WC-type MoN (P-6m2), +1.6% biaxial strain in the (0001) plane | DFT-LDA | D(E) averaged from about 0.2 eV below to about 0.2 eV above EF 0.534 states/eV per atom | average band velocity magnitude at EF 6.262 10⁵ m/s | E_strain 10.50 meV/atom | average of the two in-plane principal stresses (tension taken as positive) 10.76 GPa
Mg3Zn5S7Se (P3m1), -2% biaxial strain in the (11-20) plane | HSE06@PBE | calculated minimum direct energy gap 2.849 eV
TiZrSe2Te2, nanosheet | MS2 | D(E) averaged from about 0.2 eV below to about 0.2 eV above EF 0.229 states/eV per atom
PbTl2GeTe2, nanosheet, +2.4% uniaxial strain along a shortest lattice vector, other dimensions held | DFT (PBE) (remark: doubtful) | E_vac − EF 5.16 eV
ordered Hf0.5Zr0.5O2 (Pc), +0.8% biaxial strain in the (001) plane | r2SCAN meta-GGA | calculated minimum direct energy gap 4.638 eV
tantalum niobium vanadium nitride Ta2Nb3VN6 (P3m1), P3m1 order with 0% unlike pairs | DFT (PBEsol) | D(E) averaged from about 0.4 eV below to about 0.4 eV above EF 0.142 states/eV per atom | energy measured from that of the P3m1 ordering with an unlike-pair fraction of 10% 1.348 meV/atom
intermetallic IrCo2Ag (P3m1) | DFT (PBE) | ħω_p,c 3.600 eV | orientationally averaged ρλ figure of merit 8.626 10⁻¹⁶ Ω m² | ρλ perpendicular to the c-axis 6.956 10⁻¹⁶ Ω m² | ρλ product along [001] 16.60 10⁻¹⁶ Ω m²
titanium aluminum carbide TiAl3C3 (P63/mmc) | PET-OMAD-S (machine-learned potential) | C44 142.5 GPa | Poisson's ratio νH in the Hill approximation 0.212 | polycrystalline longitudinal elastic wave velocity vl 9.730 km/s | transverse acoustic velocity vT in polycrystalline form 5.882 km/s | Debye temperature ΘD from the average sound velocity 873.7 K
Ga2Al2Sb3As (R3m), -0.5% biaxial strain in the (11-20) plane | DFT (PBE) | E_strain 0.528 meV/atom | average of the two in-plane principal stresses (tension taken as positive) -0.544 GPa
Ga4As3P (P-43m) | SevenNet-0 (machine-learned potential) | empirical Vickers hardness estimate 4.365 GPa | polycrystalline longitudinal elastic wave velocity vl 4.601 km/s | transverse acoustic velocity vT in polycrystalline form 2.444 km/s | Debye temperature ΘD from the average sound velocity 286.2 K
CdHfO3 (Cm) | SevenNet-l3i5 (machine-learned potential) | atomic volume 12.9 Å^3/atom
zirconium titanium vanadium oxide ZrTiV2O8 (Imm2) | MACE-MPA-0 (machine-learned potential) | atomic volume 11.2 Å^3/atom
C40 NbSi2 | r2SCAN meta-GGA | D(E) averaged from about 0.2 eV below to about 0.2 eV above EF 0.362 states/eV per atom
rhombohedral BaTiO3 (R3m) | DFT (PBEsol) | atomic volume 12.8 Å^3/atom; vs observed: volume = 12.84 Å³/atom (diffraction)
vanadium hafnium molybdenum oxide V2HfMoO8 (Cmmm) | DFT (PBE) | magnetization M 0.33 μ_B/atom
theta-Al2O3, +3% biaxial strain in the (001) plane | DFT (PBE) | atomic volume 10.1 Å^3/atom; vs observed: unstrained Al2O3 (C2/m): volume = 9.37 Å³/atom (diffraction)
Ba2OS (R-3m), +2% biaxial strain in the (0001) plane | PET-OMat-S (machine-learned potential) | atomic volume 28.0 Å^3/atom
ordered W0.5Mo0.5S2, nanosheet, -1.5% biaxial strain in its plane | HSE06 hybrid DFT | calculated minimum direct energy gap 2.399 eV
manganese telluride MnTe (P63/mmc), +2% biaxial strain in the (0001) plane, other dimensions held | AM05 | magnetization M 0.00 μ_B/atom
wurtzite BeSe (P63mc), -1.5% biaxial strain in the (0001) plane | r2SCAN meta-GGA | atomic volume 16.9 Å^3/atom
intermetallic Li2NaBi (Fm-3m) | SCAN (remark: doubtful; without LO-TO splitting) | maximum zone-center phonon frequency (no LO-TO splitting) 359 cm-1
CoPdNi2Si8 (Cm), +1.6% biaxial strain in the (010) plane, other dimensions held | r2SCAN meta-GGA (remark: doubtful) | E_strain 7.687 meV/atom
intermetallic LaFe2NiIn6 (Pmmn) | DFT (PBE) | cell length a 4.453 Å | length of lattice vector b 7.648 Å | lattice constant c 12.35 Å
Li2Ag4O3 (P-3m1), at 8 GPa | DFT (PBEsol) | D(E) averaged from about 0.2 eV below to about 0.2 eV above EF 0.450 states/eV per atom
MnZnPI (Cm), +0.75% biaxial strain in the (010) plane | BLYP | calculated electronic band gap 0.00 eV
rock-salt CsI | GW (G0W0@PBE) | calculated electronic band gap 6.10 eV; vs observed: CsI (Pm-3m): band gap = 6.0 eV (approximate, undoped)
Ge2In2STe4 (Cm), at 4 GPa | r²SCAN+rVV10 | D(E) averaged from about 0.2 eV below to about 0.2 eV above EF 0.262 states/eV per atom
PdNi3GeSi (P3m1) | DFT (PBEsol) | cell length a 3.963 Å | lattice constant c 5.228 Å | ρ_calc 8.951 g/cm3 | average nearest-neighbor distance ⟨dNN⟩ 2.382 Å
D022 TiAl3, at 6 GPa | PET-OMAD-S (machine-learned potential) | wavenumber of the lowest-lying optical phonon at the Brillouin zone centre (negative if imaginary) 219.6 cm-1
PtGa2 (P4/mmm) | DFT (PBE) | D(E) averaged from about 0.2 eV below to about 0.2 eV above EF 0.399 states/eV per atom | average band velocity magnitude at EF 7.653 10⁵ m/s
Al2SeS, sheet, -2% biaxial strain in its plane | DFT (PBE) (remark: without LO-TO splitting) | maximum zone-center phonon frequency (no LO-TO splitting) 477 cm-1
tetradymite-type Sb2SeTe2 (R-3m), +3% biaxial strain in the (0001) plane, other dimensions held | PBE+D3(BJ) (remark: without LO-TO splitting) | maximum zone-center phonon frequency (no LO-TO splitting) 169 cm-1; vs observed: unstrained Sb2SeTe2 (rhombohedral tetradymite-type, R-3m): highest zone-centre phonon = 168 cm⁻¹ (300 K, polarised micro-Raman)